r2SCAN+rVV10 run on CdSe (Fm-3m) finished: mean atomic volume = 22.6 Å^3/atom; vs experimental value: CdSe (P63mc): volume 28.05 Å³/atom (diffraction)
r²SCAN run on tetragonal Na₂BaTiO₄ (sodium barium titanium oxide) (I4̄2m) finished: ΔH_f = -2.73 eV per atom
HSE06 run on rhombohedral BiGaO₃ (bismuth gallium oxide) (R3c) finished: computed minimum vertical gap between the valence and conduction bands = 4.57 eV, density ρ = 8.90 g/cm³, E_compound − E_competing phases = 74 meV atom⁻¹
PBE run on Ag3O (P-31m) finished: density ρ = 8.94 g/cm³, E_compound − E_competing phases = 23 meV atom⁻¹, cohesive energy of the solid = 2.72 eV per atom, electronic DOS g(E_F) = 0.18 per eV per atom
r²SCAN run on orthorhombic CrO₃ (chromium trioxide) (Ama2) finished: ΔH_f = -1.64 eV per atom; vs experimental value: formation enthalpy -140 kcal/mol (298 K)
r2SCAN+rVV10 run on orthorhombic Ba₂CrP₂ (barium chromium phosphide) (Ibam) finished: maximum local magnetic moment = 3.14 μB, saturation magnetization = 0.00 T, magnitude of the spin polarisation P at the Fermi energy = 0.0 %, FM stabilisation energy against the most favourable competing order = -43.9 meV per magnetic atom
r2SCAN0 run on tetragonal K₂AlF₅ (potassium pentafluoroaluminate) (P4/mmm) finished: mean atomic volume = 15.9 Å^3/atom; vs experimental value: volume 16.45 Å³/atom (diffraction)
PBE run on monoclinic intermetallic YbCuGa₃ (C2/m) finished: net spin moment = 0.00 μ_B/atom